## CuMnSb in I-4m2
WC results
magnetization M: 0.00 Bohr magnetons per atom

## PbCdSn2S4 in C2/m, -2.25% biaxial strain in the (100) plane, other dimensions held
PBEsol results
elastic strain energy: 11.03 meV per atom
average in-plane stress (tensile positive): -3.399 GPa

## Ti3VC2N2 in Cm, (001) in-plane biaxial strain of -3.6%, no out-of-plane cell relaxation
PW91 results
N(E) within ~0.2 eV of EF: 0.404 states/eV per atom
elastic strain energy: 58.64 meV per atom
average in-plane stress (tensile positive): -29.60 GPa

## HfZrSi2O8 in I-4m2, -4.5% biaxial strain in the (001) plane
HSE06@PBE results
computed band-gap energy: 7.20 eV

## ZrTiO4 in Pmn21
rigid-ion Morse (force field) results
average volume per atom: 19.3 Å^3/atom

## RbAuSe in Cmcm
GW (G₀W₀@PBEsol) results
computed min. direct gap: 3.133 eV

## zinc-blende GaAs, +1% [110] uniaxial strain
PBE results
remark: without LO-TO splitting
top zone-centre optical mode: 257 cm-1
experiment: unstrained GaAs (F-43m): highest zone-centre phonon 269 cm⁻¹ (far-infrared ellipsometry)

## Ni in Im-3m
PBEsol results
average volume per atom: 10.6 Å^3/atom
experiment: Ni (Fm-3m): volume 10.94 Å³/atom (diffraction)

## Zr2CP in P4/mmm
LDA results
Debye temperature (elastic): 602.8 K

## B2 ScAg in Pm-3m
r²SCAN results
N(E) within ~0.2 eV of EF: 0.709 states/eV per atom
mean magnitude of the group velocity on the Fermi surface: 5.288 10⁵ m/s

## Cu2InGaO4 in P-3m1, +3.38% shear strain between [1-100] and [0001]
PBEsol results
mean NN distance: 1.899 Å
shortest bond length from Ga to its first coordination sphere: 2.045 Å
maximum first-shell bond length around gallium: 2.051 Å

## ordered Ga0.6Al0.4P0.6As0.4 in R3m, sheared by +4.5% between the [0001] and [1-100] axes
GFN1-xTB (tight binding) results
elastic strain energy: 4.170 meV per atom
τ_shear: 1.311 GPa

## ZrPtS2Se2 in Pm, on the lattice of TiPtS2Se2
GW (G₀W₀@PBE) results
computed band-gap energy: 0.55 eV

## VTaGe2 in R-3m, with the lattice vectors of VTaSi2
optB88-vdW results
N(E) within ~0.2 eV of EF: 0.873 states/eV per atom
mean magnitude of the group velocity on the Fermi surface: 3.027 10⁵ m/s

## ordered AlSe0.5S0.5, 2D form, with the lattice vectors of Ga2SeS
HSE06@PBE results
computed band-gap energy: 2.84 eV

## Li2W2O7 in P-1, +1% (001) biaxial strain
r²SCAN results
remark: doubtful: two programs disagree under PBEsol
hole effective mass (harmonic mean over directions): 4.962 m_0

## Cu3TeS3Cl in R3m, +1% (0001) biaxial strain
PBEsol results
cell length a: 7.352 Å
cell parameter along the c axis: 10.06 Å
theoretical density: 4.759 g/cm3
mean NN distance: 2.298 Å
shortest bond length from Cl to its first coordination sphere: 2.435 Å
maximum first-shell bond length around chlorine: 2.435 Å
experiment: unstrained Cu3TeS3Cl (R3m): a = 7.35, c = 10.387 Å (diffraction)

## ordered In0.25Ga0.75Sb0.5P1.5 in P-4m2
PET-OMAD-S (machine-learned potential) results
average volume per atom: 23.8 Å^3/atom

## ordered CdS0.6Se0.4 in R3m
LDA results
hole effective mass (harmonic mean over directions): 0.260 m_0

## WTiSe2Te2 in P-6m2
PBE+D3(BJ) results
N(E) within ~0.2 eV of EF: 0.515 states/eV per atom

## ScCdInO4 in R3m
SevenNet-l3i5+D3(BJ) (machine-learned potential) results
remark: without LO-TO splitting
top zone-centre optical mode: 577 cm-1

## ordered NaTa0.5Nb0.5O3 in P4mm
PBE results
remark: doubtful
smallest separation between any niobium atom and another atom: 1.870 Å

## cubic perovskite CsMnF3
PET-OMat-S (machine-learned potential) results
bulk modulus K: 57 GPa

## Sc2In3AlN6 in Pm, -2% [100] uniaxial strain
SevenNet-l3i5 (machine-learned potential) results
average volume per atom: 11.8 Å^3/atom